Calculated properties

With HSE06, we obtain for orthorhombic lutetium tungstate a calculated band gap E$_g$ of 6.23 eV.

Calculations on SnHgAg$_2$Te$_4$ (I$\bar{4}$2m, #121) with HSE06 (remark: without spin-orbit coupling) yield a calculated band gap E$_g$ of 0.25 eV.

With r²SCANh, we obtain for VMnCuO$_4$ (Cmcm, #63) a calculated band gap E$_g$ of 2.10 eV.

With HSE06, we obtain for Ho2SeS2 (Fddd) (remark: 4f levels left out) a calculated band gap E$_g$ of 2.28 eV.

With HSE06, we obtain for W$_2$TiO$_8$ (C2/c, #15) a calculated band gap E$_g$ of 3.86 eV.

Calculations on IrSb2 (P21/c) with HSE06 yield a calculated band gap E$_g$ of 0.81 eV. In the lab, it shows a band gap of 0.98 eV (polycrystal, from high-temperature transport measurements).

With HSE06 with spin-orbit coupling, we obtain for BiCuP2Se6 (R-3) a calculated band gap E$_g$ of 1.62 eV. Measurements on BiCuP2Se6 (P-31c) find a band gap of 1.2 eV (powder, 295 K, diffuse reflectance).

Calculations on InGeSe (R-3m) with evGW0 yield a calculated band gap E$_g$ of 0.87 eV.

Calculations on AlCdSbTe (Pmn2$_1$, #31) with HSEsol yield a calculated band gap E$_g$ of 1.84 eV.

Calculations on Na2CN2 (C2/m) with HSE06 yield a calculated band gap E$_g$ of 4.52 eV.

With HSE06, we obtain for Al$_6$NaSb$_7$Te$_8$Cl$_{24}$ (P1, #1) a calculated band gap E$_g$ of 1.98 eV.

Calculations on Zn$_2$GeS$_4$ (I$\bar{4}$, #82) with DD-r²SCANH with spin-orbit coupling yield a calculated band gap E$_g$ of 3.50 eV.

Calculations on lithium metaantimonate (R$\bar{3}$, #148) with HSE06 yield a calculated band gap E$_g$ of 4.59 eV.

Calculations on AlGa$_2$InO$_6$ (Cm, #8) with r2SCAN yield a calculated band gap E$_g$ of 2.95 eV.

Calculations on Bi4Se5S (C2/m) with r²SCAN+rVV10 yield a calculated band gap E$_g$ of 0.30 eV.

With r2SCAN, we obtain for B33 PdZr a calculated band gap E$_g$ of 0.00 eV.

With r2SCAN, we obtain for CsTlCaO3 (Cmcm) a calculated band gap E$_g$ of 2.23 eV.

Calculations on Hg$_3$SiS$_2$F$_6$ (P$\bar{3}$m1, #164) with HSE06 yield a calculated band gap E$_g$ of 4.39 eV.

With PBE0, we obtain for Hf$_7$Ca$_2$O$_{16}$ (R$\bar{3}$, #148) a calculated band gap E$_g$ of 6.74 eV.

With HSE06, we obtain for YBiP$_2$O$_8$ (I$\bar{4}$m2, #119) a calculated band gap E$_g$ of 6.26 eV.

Calculations on Ca3Ga3N5 (P-1) with HSE06 yield a calculated band gap E$_g$ of 2.91 eV.

Calculations on MgCoNi (Imma) with r2SCAN yield a calculated band gap E$_g$ of 0.00 eV.

With DD-RSH-CAM with spin-orbit coupling, we obtain for M-type lutetium orthotantalate a calculated band gap E$_g$ of 6.93 eV.

Calculations on AlAg$_2$BSe$_4$ (I$\bar{4}$, #82) with r²SCAN+rVV10 yield a calculated band gap E$_g$ of 1.81 eV.